As measured, TiO2 (I41/amd) has a volume of 11.35 Å³/atom (298 K, diffraction). With MACE-MPA-0 (machine-learned potential), we obtain for anatase TiO₂ (I4₁/amd) a cell volume per atom of 11.8 A^3/atom. As measured, unstrained ZnTe (P63mc) has a volume of 27.59 Å³/atom (diffraction). With CHGNet 0.3.0 (machine-learned potential), we obtain for wurtzite ZnTe ((101̄0) in-plane biaxial strain of -2.4%) a cell volume per atom of 29.3 A^3/atom. Calculations on monoclinic Al₂GaIn₃PN₅ (Cm) with GGA-PBEsol yield a cell volume per atom of 14.2 A^3/atom. With GGA-PBEsol, we obtain for monoclinic Ag₄Pt₄ScY₃ (Cm) (+3.6% [100] uniaxial strain) a cell volume per atom of 19.4 A^3/atom. With r2SCAN meta-GGA, we obtain for orthorhombic RuMoNb₆ (Cmmm) a cell volume per atom of 17.1 A^3/atom. With MACE-MPA-0 (machine-learned potential), we obtain for trigonal Zn₈Sc₃Hf (P3m1) a cell volume per atom of 16.7 A^3/atom. With GGA-PBEsol, we obtain for Sc2IrCo (P4/mmm) a cell volume per atom of 15.5 A^3/atom. In experiments on UAs2 (P4/nmm), the volume is 21.15 Å³/atom (diffraction). With GGA-PBEsol, we obtain for orthorhombic UAs₂ (Pnma) a cell volume per atom of 20.6 A^3/atom. When unstrained PdSe2 (Pbca) is measured, the volume is 21.20 Å³/atom (diffraction). Calculations on cubic PdSe₂ (Pa3̄) (+2% [010] uniaxial strain) with TM yield a cell volume per atom of 19.7 A^3/atom. With HISS, we obtain for cubic SnCo₄U (F4̄3m) (+0.5% [111] uniaxial strain) a cell volume per atom of 13.3 A^3/atom. With PET-OMat-S (machine-learned potential), we obtain for chalcopyrite CdGeAs2 (I-42d) a cell volume per atom of 26.4 A^3/atom. When C20H16Br2 (P-1) at ambient pressure is measured, the volume is 10.60 Å³/atom (133 K, diffraction). Calculations on triclinic C₂₀H₁₆Br₂ (P1̄) (under 1.5 GPa) with r2SCAN+D3(BJ) yield a cell volume per atom of 9.3 A^3/atom. Calculations on triclinic C₆H₁₄Fe₂N₄O₄Se₂ (P1̄) with r2SCAN+D3(BJ) yield a cell volume per atom of 10.9 A^3/atom. With GFN1-xTB (tight binding), we obtain for hexagonal Co₆ZrSi₆ (P6/mmm) a cell volume per atom of 12.6 A^3/atom. When unstrained BiBaO3 (R-3) is measured, the volume is 16.52 Å³/atom (diffraction). With CHGNet 0.3.0 (machine-learned potential), we obtain for rhombohedral BiBaO₃ (-3% [0001] uniaxial strain) a cell volume per atom of 17.0 A^3/atom. With r2SCAN meta-GGA, we obtain for Pd7Pb (Fm-3m) a cell volume per atom of 15.9 A^3/atom. Calculations on orthorhombic ZrSPo (Pnma) (+2% [100] uniaxial strain) with vdW-DF2 yield a cell volume per atom of 32.3 A^3/atom. With GGA-PBEsol, we obtain for PbCdTe2 (R3m) a cell volume per atom of 39.6 A^3/atom. When FeS (P-62c) is measured, the volume is 15.11 Å³/atom (diffraction). Calculations on FeS (P63/mmc) with MS-PBEl yield a cell volume per atom of 12.5 A^3/atom. With HSE06 hybrid DFT, we obtain for LiAlS2 (I-42d) a cell volume per atom of 19.7 A^3/atom. With GGA-PBEsol, we obtain for FeTi2Si2 (P4/mbm) (+1.5% biaxial strain in the (100) plane) a cell volume per atom of 13.8 A^3/atom. With r2SCAN meta-GGA, we obtain for Hf3Pd5 (P4/mmm) a cell volume per atom of 17.1 A^3/atom. With r2SCAN+D3(BJ), we obtain for hexagonal Ti₃C₂As (P6₃/mmc) ((101̄0) in-plane biaxial strain of -2%) a cell volume per atom of 11.7 A^3/atom. Calculations on cubic ordered CsCd₀.₅Zn₀.₅F₃ (Fm3̄m) with GGA-PBEsol yield a cell volume per atom of 16.1 A^3/atom. Calculations on rhombohedral ordered Cd₀.₅Zn₀.₅S₀.₂₅Te₀.₇₅ (R3m) with GGA-PBEsol yield a cell volume per atom of 28.7 A^3/atom. Calculations on orthorhombic CuPtF₄ (Immm) (+1.5% [100] uniaxial strain) with GGA-PBEsol yield a cell volume per atom of 13.1 A^3/atom. As measured, CuTlThSe3 (Cmcm) has a volume of 26.79 Å³/atom (100 K, diffraction). Calculations on orthorhombic CuTlThSe₃ (Cmcm) with GGA-PBEsol yield a cell volume per atom of 26.4 A^3/atom. Calculations on hexagonal InSn₃N₂ (P6₃/mmc) (under 16 GPa) with PET-OMAD-S (machine-learned potential) yield a cell volume per atom of 15.5 A^3/atom. Calculations on Cu6Si (P4/mmm) with DFT-LDA yield a cell volume per atom of 12.0 A^3/atom. With MS-B86bl, we obtain for orthorhombic AlNiIrMn (Pmmm) (remark: doubtful: it relaxed to a cell whose proportions differ from the given one's by over 8%) a cell volume per atom of 13.0 A^3/atom. With GGA-PBEsol, we obtain for rhombohedral CaSb₂RuO₆ (R3) (-1.5% [0001] uniaxial strain) a cell volume per atom of 13.8 A^3/atom. With PET-OMat-S (machine-learned potential), we obtain for tetragonal W₃Si₂ (P4/mbm) a cell volume per atom of 14.6 A^3/atom.